Within DFT-r2SCAN, AlTlSiO4 (space group Pnma, #62) is found to have a V/N of 15.1 Å³/atom. In experiments on AlTlSiO4 (P21/c), the volume is 15.04 Å³/atom (diffraction).
Within r²SCAN+rVV10, CoSbS (space group P213) is found to have a V/N of 16.3 Å³/atom. In the lab, CoSbS (Pmn21) shows a volume of 17.15 Å³/atom (diffraction).
Within DFT-PBE, ThCr2Si2-type Co2SrP2 (space group I4/mmm, #139) is found to have a V/N of 16.6 Å³/atom. In the lab, it shows a volume of 16.71 Å³/atom (diffraction).
Within DFT-PBE, ZnFe3 (space group Pm-3m, #221) is found to have a V/N of 12.2 Å³/atom.
KSi (space group I-43m, #217) was studied in DFT-r2SCAN, where its V/N equals 55.2 Å³/atom. In experiments on KSi (P-43n), the volume is 31.40 Å³/atom (293 K, diffraction).
Ga3CuNi2Sc3 (space group P-62m, #189) (nonmagnetic calculation) was studied in DFT-r2SCAN, where its V/N equals 15.6 Å³/atom.
double perovskite NbAlSr2O6 was studied in DFT-HSE06, where its V/N equals 11.7 Å³/atom.
Ni3SrGe2 (space group P63/mmc, #194) was studied in DFT-r2SCAN, where its V/N equals 16.6 Å³/atom.
Within r²SCAN+rVV10, PbF2 (space group P-62m) is found to have a V/N of 15.3 Å³/atom. Measurements on PbF2 (Fm-3m) find a volume of 17.38 Å³/atom (diffraction).
Ru2Sr2GeN (space group Immm, #71) was studied in DFT-r2SCAN, where its V/N equals 21.0 Å³/atom.
GeSi2O6 (space group I212121, #24) was studied in DFT-PBE, where its V/N equals 15.8 Å³/atom.
Hf5Sn3N (space group P63/mcm) was studied in DFT-PBEsol, where its V/N equals 18.7 Å³/atom.
Within DFT-r2SCAN, VAgRb2Se4 (space group Fddd, #70) is found to have a V/N of 31.5 Å³/atom. Measurements on VAgRb2Se4 (Fddd) find a volume of 30.71 Å³/atom (diffraction).
Within DFT-r2SCAN, GaIrO4 (space group Cmmm) is found to have a V/N of 10.4 Å³/atom.
Within r²SCAN+rVV10, Ni3SnN (space group Pm-3m) is found to have a V/N of 11.4 Å³/atom.
Within r²SCAN+rVV10, Al2Ge2O7 (space group P-31m, #162) is found to have a V/N of 12.5 Å³/atom. Measurements on Al2Ge2O7 (C2/c) find a volume of 11.39 Å³/atom (diffraction).